Simulation summary

According to DFT (r2SCAN), In4Co4BiSb3 in P-43m (+1% uniaxial strain along [110]) has a lowest optical phonon at the zone centre (negative if imaginary) of 59.29 cm⁻¹.
According to hybrid DFT (HSE06), PdRhIn2 in P4/mmm has a density of states within about 0.2 eV of the Fermi level of 0.366 states/eV per atom and a mean Fermi velocity of 6.467 10⁵ m/s.
According to DFT (r2SCAN), ordered ZnS0.25Se0.75 in I-42m (+1% uniaxial strain along [001]) has a computed band gap of 2.02 eV.
According to PET-MAD-S 1.6 (machine-learned potential), KBeP in P-6m2 has a bulk modulus of 50 GPa.
Measurements on unstrained ZnP2 (P41212) find a refractive index of 3.28 (single crystal, at 632.8 nm, in the basal plane, 293 K). At the DFT-PBEsol level, α-ZnP2 in P4_32_12 (-1.5% uniaxial strain along [001]) shows a lowest optical phonon at the zone centre (negative if imaginary) of 57.61 cm⁻¹, a mean electronic relative permittivity of 10.34 and a long-wavelength refractive index (mean over directions) of 3.216.
According to GFN1-xTB (tight binding), 2H-SiC in P63mc (+3.6% shear strain between [11-20] and [1-100]) has a lowest optical phonon at the zone centre (negative if imaginary) of 232.4 cm⁻¹.
At the hybrid DFT (HSE06) level, ordered Cs3TeSe0.5S0.5 in P3 shows a formation energy of -1.11 eV per atom.
At the PET-MAD-S 1.6 (machine-learned potential) level, Rb2MgCdAs2 in P-4m2 (remark: without LO-TO splitting) shows a highest zone-center phonon of 250 cm⁻¹.
According to PET-OMat-S+D3(BJ) (machine-learned potential), CdS in C2 has a highest zone-centre vibration of the computed cell of 312.9 cm⁻¹.
At the PET-OMat-S+D3(BJ) (machine-learned potential) level, CdGa4P4Te in R3m shows a volume of 22.4 Å³ per atom.
Experiment gives PtTe2 (layered 1T, P-3m1) a band gap of 0.5 eV (monolayer, scanning tunneling spectroscopy). At the v2-sregTM level, 1T-PtTe2 (-1.6% biaxial strain in the (0001) plane) shows a computed band gap of 0.00 eV.
At the DFT (r2SCAN) level, HfPtS3Se in Cm shows an electron effective mass of 0.46 electron masses.
At the PET-OMat-S (machine-learned potential) level, Al2AsSb in P4/nmm (remark: without LO-TO splitting) shows a highest zone-center phonon of 236 cm⁻¹.
According to DFT (r2SCAN), Cd3MoN4 in Pmn2_1 has a volume of 15.2 Å³ per atom.
At the AFQMC level, CaO3 in Aea2 shows a cohesive energy of 4.053 eV/atom.
According to DFT-PBEsol, MgHgTe2 in P3m1 (remark: doubtful: the gap is so narrow that the bands may be inverted) has an electron effective mass of 0.03 electron masses.